Experimentally, H2P2ZrO6 (P-3m1) has a volume of 12.89 Å³/atom (diffraction). According to HSE06+D3, H$_{2}$P$_{2}$ZrO$_{6}$ (P$\bar{3}$m1) has a mean atomic volume of 12.9 Å3/atom.
At the BEEF-vdW level, CaYSe$_{2}$ (R$\bar{3}$m) shows a mean atomic volume of 25.4 Å3/atom.
At the DFT-LDA level, AuAsO$_{4}$ (I$\bar{4}$) shows a mean atomic volume of 13.0 Å3/atom.
At the HSE06 hybrid DFT level, Pb$_{3}$SnSe$_{4}$ (R$\bar{3}$m) shows a mean atomic volume of 28.8 Å3/atom.
At the DFT (PBEsol) level, Ca$_{3}$AlO (Pm$\bar{3}$m) shows a mean atomic volume of 22.0 Å3/atom.
At the PBEsol+D3 level, Cs2ZnCl4 (I4/mmm) shows a mean atomic volume of 29.7 Å3/atom.
According to DFT (PBEsol), Hf$_{2}$PdN (P6$_{3}$/mmc) has a mean atomic volume of 14.9 Å3/atom.
At the MS1 level, Rb$_{2}$CaThO$_{4}$ (P2/m) shows a mean atomic volume of 18.7 Å3/atom.
As measured, unstrained RbScO2 (P63/mmc) has a volume of 14.63 Å³/atom (diffraction). According to CAM-B3LYP, RbScO$_{2}$ (P6$_{3}$/mmc) (+2% uniaxial deformation along [1$\bar{1}$00]) has a mean atomic volume of 14.9 Å3/atom.
According to SOGGA11, SnPb$_{3}$SSe$_{3}$ (Pmm2) has a mean atomic volume of 27.1 Å3/atom.
According to PET-OMAD-S (machine-learned potential), Sb$_{4}$AlNAs$_{4}$ (I$\bar{4}$) has a mean atomic volume of 23.8 Å3/atom.
At the DFT (PBEsol) level, KNaCdSn (F$\bar{4}$3m) shows a mean atomic volume of 26.5 Å3/atom.